{"compound": "antiperovskite OSnSr3", "system": "+1.6% [001] uniaxial strain, lateral dimensions fixed", "method": "HSE12", "calculated band gap [eV]": 0.33}
{"compound": "As2CsK2Rb3", "space_group": "#156", "system": "uniaxial strain ε = +1% along [0001]", "method": "r2SCAN", "mean transverse strain [%]": -0.184}
{"compound": "LaPtSi3", "space_group": "#107", "method": "PET-OMAD-S (machine-learned potential)", "volume [Å³/atom]": 17.8}
{"compound": "AgBa2Cu", "space_group": "#160", "system": "-1% biaxial strain parallel to (11-20)", "method": "r2SCAN", "remark": "without LO-TO splitting", "highest zone-center phonon [cm-1]": 140}
{"compound": "Ba3CdPd3Si2Zn3", "space_group": "#8", "method": "MACE-MPA-0 (machine-learned potential)", "formation energy [eV/atom]": -0.45}
{"compound": "AlHfZr", "space_group": "#6", "method": "HSE06", "density of states within about 0.4 eV of the Fermi level [states/eV per atom]": 0.470, "highest zone-centre vibration of the computed cell [cm⁻¹]": 340.5}
{"compound": "ordered Cd0.5Hg0.5Se", "space_group": "#8", "system": "ε_biax = +1.5% in the (001) plane, all other strains zero", "method": "PET-MAD-S 1.6+D3(BJ) (machine-learned potential)", "lowest optical phonon at the zone centre (negative if imaginary) [cm⁻¹]": 18.42}
{"compound": "Al3GaO6", "space_group": "Pc", "system": "+2% uniaxial strain along [010]", "method": "r2SCAN", "lattice constant a [Å]": 4.839, "lattice constant b [Å]": 5.078, "lattice constant c [Å]": 8.539, "density [g/cm³]": 4.728, "mean distance to the nearest neighbour [Å]": 1.880, "shortest distance from O to its first shell of neighbours [Å]": 1.866}
{"compound": "AuBr2Cl2K2", "space_group": "#65", "system": "ε_biax = -1.5% in the (001) plane, all other strains zero", "method": "PET-OMAD-S (machine-learned potential)", "energy relative to the unstrained cell [meV/atom]": 1.595, "mean in-plane stress, positive in tension [GPa]": -0.592}
{"compound": "Ag2CuS4Sb", "space_group": "#121", "method": "MS-B86bl", "density of states within about 0.2 eV of the Fermi level [states/eV per atom]": 0.074}
{"compound": "fluorite-type LaH2", "space_group": "Fm-3m", "system": "+1% biaxial strain in the (110) plane", "method": "LDA", "density of states within about 0.2 eV of the Fermi level [states/eV per atom]": 0.318, "mean Fermi velocity [10⁵ m/s]": 5.067, "energy relative to the unstrained cell [meV/atom]": 0.965, "mean in-plane stress, positive in tension [GPa]": 1.348}
{"compound": "ordered GaAs0.5P0.5", "space_group": "#115", "system": "m/n superlattice, m = 2, n = 2", "method": "PBEsol+D3(BJ)", "volume [Å³/atom]": 21.2}
{"compound": "tellurium disulfide", "space_group": "#164", "system": "-1.5% biaxial strain parallel to (0001)", "method": "TPSSh", "calculated band gap [eV]": 0.90}
{"compound": "Ge3LaPt", "space_group": "#107", "system": "uniaxial strain ε = -1.5% along [001]", "method": "r2SCAN+SOC", "density of states within about 0.2 eV of the Fermi level [states/eV per atom]": 0.270, "energy relative to the unstrained cell [meV/atom]": 1.709, "uniaxial stress, positive in tension [GPa]": -1.847}
{"compound": "MoCuZn", "space_group": "P4mm", "method": "HISS+SOC", "density of states within about 0.2 eV of the Fermi level [states/eV per atom]": 0.374}
{"compound": "CGe6Si", "space_group": "#6", "method": "optB86b-vdW", "remark": "doubtful: it includes the strain energy of another functional's geometry", "formation energy [eV/atom]": 0.32}
{"compound": "Ag2As2CsK3", "space_group": "#6", "method": "HSE06", "electron effective mass [m_e]": 0.28}
{"compound": "MgBe3Se3Te", "space_group": "Pmm2", "method": "PET-OMAD-S (machine-learned potential)", "formation energy [eV/atom]": -0.75}
{"compound": "AlCaGa2Zn", "space_group": "#119", "method": "HSE06", "volume [Å³/atom]": 19.6}
{"compound": "F8MgNbO2V", "space_group": "#8", "method": "HSE06+D3(BJ)", "volume [Å³/atom]": 14.8}
{"compound": "silicon carbide", "space_group": "#136", "system": "uniaxial strain ε = -3% along [100]", "method": "PBEsol", "remark": "without LO-TO splitting", "highest zone-center phonon [cm-1]": 916, "lab value": "unstrained SiC (3C (zinc blende), F-43m): highest zone-centre phonon = 797.5 cm⁻¹ (292 K, FTIR reflectance)"}
{"compound": "In2PtRh", "space_group": "#123", "method": "HSE06", "density of states within about 0.2 eV of the Fermi level [states/eV per atom]": 0.280}
{"compound": "β-SeO2", "space_group": "Pmc21", "method": "HSE06+D3(BJ)", "calculated band gap [eV]": 5.31}
{"compound": "C3Ti2W", "space_group": "#38", "method": "RPA@PBEsol", "remark": "doubtful: it includes the strain energy of another functional's geometry", "formation energy [eV/atom]": -0.13}
{"compound": "Ga3In2P4Sb", "space_group": "#160", "system": "-1.6% biaxial strain parallel to (0001)", "method": "SOGGA", "remark": "without LO-TO splitting", "highest zone-center phonon [cm-1]": 372}
{"compound": "InTi5", "space_group": "#189", "system": "-1% biaxial strain parallel to (0001)", "method": "r2SCAN", "calculated band gap [eV]": 0.00}
{"compound": "S2SnSr", "space_group": "#166", "method": "GLLB-SC", "electron effective mass [m_e]": 0.33}
{"compound": "TiW4", "space_group": "R-3m", "method": "EAM (force field)", "volume [Å³/atom]": 16.3}
{"compound": "MgPb2Se4Zn", "space_group": "#111", "system": "constrained to the MgCd2ZnSe4 lattice", "method": "PBEsol", "remark": "without LO-TO splitting", "highest zone-center phonon [cm-1]": 348}
{"compound": "LiYS2", "space_group": "R3m", "method": "PET-OMat-S (machine-learned potential)", "lowest optical phonon at the zone centre (negative if imaginary) [cm⁻¹]": 105.1}
{"compound": "ordered Ba0.5Sr1.5Zn", "space_group": "#99", "system": "uniaxial strain ε = +1% along [001]", "method": "r2SCAN+SOC", "density of states within about 0.2 eV of the Fermi level [states/eV per atom]": 0.821, "energy relative to the unstrained cell [meV/atom]": 0.402, "uniaxial stress, positive in tension [GPa]": 0.305}
{"compound": "Hg3STe3Zn", "space_group": "#160", "method": "r2SCAN", "formation energy [eV/atom]": -0.26}